Calculated properties

formula & symmetry & case & functional & remark & result & experiment \\
\hline
cubic Ni$_2$Mg$_3$Ge & Fd$\bar{3}$m, cubic & - & r²SCAN & - & shear modulus 61 GPa; Young's modulus 150 GPa & - \\
CaGa2S4 & Cccm & - & derived from AMSET without the carriers' screening of phonons (r²SCAN's bands fitted to HSE06's, with spin-orbit coupling), and from the phonons' Boltzmann equation (r²SCAN) & - & peak figure of merit with electrons at 600 K for the lattice scaled from 300 K 0.196 & - \\
cubic CdIrY$_4$ & F$\bar{4}$3m, cubic & (331) surface & r²SCAN & - & surface energy 1.2 J/m2 & - \\
monoclinic InB$_3$O$_6$ & C2, monoclinic & - & r²SCANh & - & theoretical band gap 5.1 eV & - \\
Sc2Mo & P4/nmm & - & r²SCAN & - & energy of formation 0.0 eV/atom & - \\
monoclinic Sc$_2$SiO$_5$ & P2$_1$/c, monoclinic & - & r²SCAN & - & theoretical band gap 4.6 eV & - \\
tetragonal NbSr$_2$O$_4$ & I4/mmm, tetragonal & (102) surface & r²SCAN & - & surface energy 0.9 J/m2 & - \\
monoclinic NbAlO$_4$ & - & - & HSE & - & lattice thermal conductivity along a at 300 K by the Boltzmann equation in HSE06 15.08 W/(m K); lattice thermal conductivity along b at 300 K by the Boltzmann equation in HSE06 21.73 W/(m K); lattice thermal conductivity along c at 300 K by the Boltzmann equation in HSE06 15.26 W/(m K); free path beyond which half of the heat is carried at 300 K by the Boltzmann equation in HSE06 75.2 nm; mean lattice thermal conductivity with one isotope of each element at 300 K by the Boltzmann equation in HSE06 17.40 W/(m K); share of the heat-carrying phonons' scattering that is by four-phonon collisions at 300 K by the Boltzmann equation in HSE06 3.1 % & thermal conductivity = 2 W/(m K) (polycrystal, 90.6% dense, 298 K, laser flash with DSC heat capacity) \\
tetragonal Tl$_2$Mg$_4$Ba & P4$_2$/mnm, tetragonal & - & r²SCAN & - & volume 28 Å³/atom & - \\
Ba2MnV2O8(OH) & P21/m & - & HSE & - & free path beyond which half of the heat is carried at 300 K by the Boltzmann equation in HSE06 4.8 nm; share of the heat-carrying phonons' scattering that is by four-phonon collisions at 300 K by the Boltzmann equation in HSE06 19.3 %; share of the lattice thermal conductivity in HSE06 at 300 K that is left in grains of 50 nm 86.4 % & - \\
orthorhombic Rh$_5$Fe$_2$Si & Pbam, orthorhombic & - & r²SCAN & - & density 10.22 g/cm³; energy above competing phases -8 meV/atom; cohesive energy 5.56 eV/atom; states at Fermi level 0.39 per eV per atom & - \\
tetragonal SnInAgSe$_4$ & I$\bar{4}$, tetragonal & - & r²SCAN+rVV10 & - & static permittivity 11 & - \\
monoclinic V$_2$TiLi$_2$O$_6$ & C2/m, monoclinic & - & r²SCAN+U & - & largest atomic moment 1.47 μB; magnetisation 0.00 T; lead of parallel spins over the best other order -40 meV per magnetic atom & - \\
zircon-type VTmO$_4$ & - & - & r²SCAN+U & - & shear modulus 59 GPa; Young's modulus 157 GPa & - \\
cubic Os$_2$Mo$_3$C & P4$_1$32, cubic & - & r²SCAN & - & shear modulus 128 GPa; Young's modulus 340 GPa & - \\
trigonal In$_2$Ni$_2$Sc & P$\bar{3}$m1, trigonal & - & r²SCAN & - & theoretical band gap 0.0 eV & - \\
monoclinic Ta$_2$Sr$_3$O$_8$ & C2/c, monoclinic & - & Boltzmann equation in r²SCAN & - & share of the lattice thermal conductivity that is tunnelling between modes at 300 K by the Boltzmann equation in r2SCAN 10.12 %; ratio of the lattice thermal conductivity in r2SCAN at 300 K in the best direction to that in the worst 1.25; lattice thermal conductivity in r2SCAN at 300 K in the worst direction 3.58 W/(m K); mean width of the phonons, as a share of their frequency, in r2SCAN at 300 K 2.5 %; mean lattice thermal conductivity at 300 K by the Boltzmann equation in r2SCAN 3.99 W/(m K) & - \\
omega-Al$_7$Cu$_2$Rh & - & - & r²SCAN, from the optical spectrum & - & plasma energy of the free electrons 3.50 eV & - \\
orthorhombic Zn$_3$MgO$_4$ & Pmn2$_1$, orthorhombic & - & r²SCAN+rVV10 & - & density 5.04 g/cm³; energy above competing phases 30 meV/atom; cohesive energy 4.26 eV/atom & - \\
trigonal Al$_6$Ni$_5$ & P$\bar{3}$m1, trigonal & - & r²SCAN & - & shear modulus 80 GPa; Young's modulus 205 GPa & - \\
rhombohedral BeCsCl$_3$ & R3m, rhombohedral & (01$\bar{1}$2) surface & r²SCAN+rVV10 & may be polar & surface energy 0.3 J/m2 & - \\
monoclinic UCaBa$_2$O$_6$ & P2$_1$/c, monoclinic & - & r²SCAN & - & density 6.58 g/cm³; energy above competing phases -52 meV/atom; cohesive energy 6.26 eV/atom & - \\
Sn3Se4 & Pbam & temperature: 300 & Boltzmann equation in r²SCAN+rVV10 & without scattering by electrons & mean lattice thermal conductivity at 300 K by the Boltzmann equation in r2SCAN 1.11 W/(m K); lattice thermal conductivity in its worst direction at 300 K by the Boltzmann equation in r2SCAN 0.73 W/(m K); ratio of the best direction's lattice thermal conductivity to the worst's at 300 K by the Boltzmann equation in r2SCAN 2.50 & - \\
orthorhombic Zn$_2$Ca$_3$Ge$_3$ & Cmcm, orthorhombic & - & Meep, on r²SCAN & - & wire-grid extinction ratio at 193 nm 13.9 dB; wire-grid transmittance at 193 nm 27 % & - \\